{"compound": "MoBr3", "space_group": "Pmmn", "method": "DFT-PBEsol", "lattice constant a [Å]": 5.994, "lattice constant b [Å]": 11.719, "lattice constant c [Å]": 6.791, "experiment": "a = 6.06, b = 11.423, c = 6.595 Å (diffraction, on the paper's own axes)"}
{"compound": "beta-silver(I) telluride", "space_group": "P21/c, #14", "method": "DFT (LDA)", "lattice constant a [Å]": 7.729, "lattice constant b [Å]": 4.350, "lattice constant c [Å]": 8.896, "cell angle β [degrees]": 122.46, "experiment": "a = 8.162, b = 4.467, c = 8.973 Å (monoclinic beta phase, P21/c setting, on the paper's own axes)"}
{"compound": "LaPO4", "space_group": "P21/c", "method": "r2SCAN0", "lattice constant a [Å]": 6.485, "lattice constant b [Å]": 7.067, "lattice constant c [Å]": 8.261, "cell angle β [degrees]": 126.42, "experiment": "a = 6.839, b = 7.075, c = 6.508 Å (monazite, P21/n setting, powder XRD, on the paper's own axes)"}
{"compound": "cubic cesium lead trichloride", "method": "DFT-PBEsol", "lattice constant a [Å]": 5.618, "experiment": "a = 5.605 Å (diffraction)"}
{"compound": "skutterudite cobalt triarsenide", "method": "PBE+U", "lattice constant a [Å]": 8.266, "experiment": "a = 8.2 Å (skutterudite)"}
{"compound": "IrSe2", "space_group": "Pnma", "method": "r2SCAN+rVV10", "lattice constant a [Å]": 21.049, "lattice constant b [Å]": 3.749, "lattice constant c [Å]": 5.954, "experiment": "a = 20.94, b = 3.74, c = 5.93 Å (diffraction, on the paper's own axes)"}
{"compound": "PtPr", "space_group": "Pnma, #62", "method": "DFT (LDA)", "lattice constant a [Å]": 7.275, "lattice constant b [Å]": 4.518, "lattice constant c [Å]": 5.657}
{"compound": "α-beryllium sulphate", "method": "SCAN", "lattice constant a [Å]": 4.450, "lattice constant c [Å]": 6.901, "experiment": "a = 4.49, c = 6.9 Å (diffraction)"}
{"compound": "Sn3Lu5", "space_group": "P63/mcm, #193", "method": "OFR2", "lattice constant a [Å]": 8.655, "lattice constant c [Å]": 6.308}
{"compound": "Nb2CAs MAX phase", "space_group": "P63/mmc", "method": "BEEF-vdW", "lattice constant a [Å]": 3.338, "lattice constant c [Å]": 12.014, "experiment": "a = 3.31, c = 11.9 Å (MAX phase)"}
{"compound": "Ca4LaO(BO3)3", "space_group": "Cm", "method": "optB86b-vdW", "lattice constant a [Å]": 8.134, "lattice constant b [Å]": 16.058, "lattice constant c [Å]": 3.619, "cell angle β [degrees]": 101.33, "experiment": "a = 8.166, b = 16.076, c = 3.631 Å (295 K, powder XRD, on the paper's own axes)"}
{"compound": "Heusler GaTiNi2", "method": "DFT-PBE", "lattice constant a [Å]": 5.894, "experiment": "a = 5.88 Å (diffraction)"}
{"compound": "Tl2SeO4", "space_group": "Pnma", "method": "BLYP", "remark": "it relaxed far from the starting structure", "lattice constant a [Å]": 8.443, "lattice constant b [Å]": 6.624, "lattice constant c [Å]": 11.578, "experiment": "a = 7.939, b = 6.084, c = 10.965 Å (diffraction, on the paper's own axes)"}
{"compound": "potassium metasilicate", "space_group": "P21/c, #14", "method": "revPBE", "remark": "it relaxed far from the starting structure", "lattice constant a [Å]": 6.412, "lattice constant b [Å]": 13.667, "lattice constant c [Å]": 16.209, "cell angle β [degrees]": 108.45}
{"compound": "trirutile zinc antimonate", "method": "HSE06+D3", "lattice constant a [Å]": 4.646, "lattice constant c [Å]": 9.226, "experiment": "a = 4.66, c = 9.24 Å (tetragonal)"}
{"compound": "stannite CZGSe", "method": "revPBE+D3", "lattice constant a [Å]": 5.540, "lattice constant c [Å]": 11.085, "experiment": "a = 5.62, c = 11.06 Å (stannite)"}